Computed values

PBE run on BaHfO₆SrTi in Pmmm, +1.5% uniaxial strain along [001] finished: volume = 13.8 A^3/atom
PBEsol run on MgO in Pm-3n finished: volume = 14.6 A^3/atom; vs experimental value: MgO (Fm-3m): volume = 9.35 Å³/atom (300 K, diffraction)
PBE run on F₂N₂Sr₂Ti in I4/mmm finished: volume = 15.3 A^3/atom
PBEsol run on Al₃GaS₄ in I-42m, at 2.5 GPa finished: volume = 18.4 A^3/atom
MACE-MPA-0 (machine-learned potential) run on GeHfSiZr in Pmma (remark: doubtful) finished: volume = 18.5 A^3/atom
PBEsol run on F₂GeO₄V₂ in Pnma, +2% biaxial strain in the (100) plane finished: volume = 11.5 A^3/atom; vs experimental value: unstrained F2GeO4V2 (Pnma): volume = 11.33 Å³/atom (diffraction)
rev-vdW-DF2 run on K₂PSbSn₂ in P3m1 finished: volume = 33.7 A^3/atom
MACE-MPA-0 (machine-learned potential) run on wurtzite SiGe in P63mc, +3.6% biaxial strain in the (0001) plane finished: volume = 23.2 A^3/atom
PET-OMat-S (machine-learned potential) run on LaMn2Li3 in P6/mmm, +1.2% uniaxial strain along [1-100] finished: volume = 20.0 A^3/atom
r2SCAN run on KLiTa2O6 in R32, at 4 GPa finished: volume = 11.7 A^3/atom
MEAM (force field) run on AlPt₃ in I4/mcm (remark: doubtful) finished: volume = 14.5 A^3/atom
PBE run on SrPdZnGe2 in I-4m2 finished: volume = 20.4 A^3/atom
PBEsol run on BInP₂ in P-4m2 finished: volume = 17.5 A^3/atom
r2SCAN run on MgZn3Te4 in Amm2, +1.5% biaxial strain in the (001) plane finished: volume = 30.2 A^3/atom
PBE+D3(BJ) run on ReSSe in P-3m1 finished: volume = 18.0 A^3/atom
PBEsol run on Zr5C2N3 in C2/m finished: volume = 12.2 A^3/atom